TiAg2BeS4 (space group #121), -1% uniaxial strain along [100] by PET-OMat-S (machine-learned potential) → mean atomic volume 20.4 A^3/atom
MgHgZnCdTe4 (space group Cm), -1% biaxial strain in the (010) plane by r²SCAN → mean atomic volume 32.9 A^3/atom
ordered Mg0.5Hg0.5Te (space group #115), +1% biaxial strain in the (001) plane by r²SCAN → mean atomic volume 34.8 A^3/atom
orthorhombic GaLaO3, -1.5% biaxial strain in the (001) plane by CHGNet 0.3.0+D3(BJ) (machine-learned potential) → mean atomic volume 11.8 A^3/atom [expt.: unstrained GaLaO3 (Pnma): volume = 11.74 Å³/atom (diffraction)]
Zn4SSeTe2 (space group P3m1) by HSE → mean atomic volume 25.2 A^3/atom
Sn2HfTe6 (space group #164), -1% biaxial strain in the (0001) plane by r2SCAN+D3(BJ) → mean atomic volume 31.8 A^3/atom
BaHN (space group #107) by PBEsol+D3 → mean atomic volume 16.6 A^3/atom
Ag4Ta3Sc (space group #107) by r2SCAN+SOC → mean atomic volume 17.9 A^3/atom
AlInGaZr (space group #47) by r2SCAN+SOC → mean atomic volume 18.9 A^3/atom
VWS3Se (space group #156), +1% biaxial strain in the (0001) plane by HSE06+D3(BJ) → mean atomic volume 17.3 A^3/atom
B8 BaO by rigid-ion Morse (force field) → mean atomic volume 20.9 A^3/atom
zinc-blende MgSe by PBEsol+D3(BJ) → mean atomic volume 25.3 A^3/atom
MoTiGe4 (space group #12) by r2SCAN+SOC → mean atomic volume 15.5 A^3/atom
Ge5Si2C (space group #156), -1.5% uniaxial strain along [11-20] by HSE → mean atomic volume 19.1 A^3/atom
BiNaO2 (space group #15) by GGA-PBEsol → mean atomic volume 15.2 A^3/atom [expt.: volume = 15.60 Å³/atom (diffraction)]
ordered AlSe0.25S0.75 (space group #8) by PBEsol+D3(BJ) → mean atomic volume 21.3 A^3/atom
Al4PN2Sb (space group #6) by vdW-DF3-opt1 → mean atomic volume 15.6 A^3/atom
YLa2O3 (space group #164), -1.2% biaxial strain in the (0001) plane by HSE → mean atomic volume 15.6 A^3/atom
ordered Mg0.5Zn0.5O (space group #129), at 1.5 GPa by GGA-PBEsol → mean atomic volume 9.5 A^3/atom
TaFeBa2O6 (space group #225) by PET-OMat-S (machine-learned potential) (remark: not the ground state) → mean atomic volume 13.8 A^3/atom
MgCuPd2 (space group P4/mmm) by rVV10 → mean atomic volume 15.0 A^3/atom
Sr3Ag2Mg2P4 (space group P-3m1), +2% biaxial strain in the (10-10) plane by CAM-B3LYP → mean atomic volume 24.3 A^3/atom
ordered Sc0.25In0.25Al0.5N (space group #115), +2.4% biaxial strain in the (001) plane by r²SCAN → mean atomic volume 12.8 A^3/atom
GaAs (space group P42/mnm), +3.6% biaxial strain in the (001) plane by SCAN+rVV10 → mean atomic volume 25.1 A^3/atom [expt.: unstrained GaAs (F-43m): volume = 22.59 Å³/atom (diffraction)]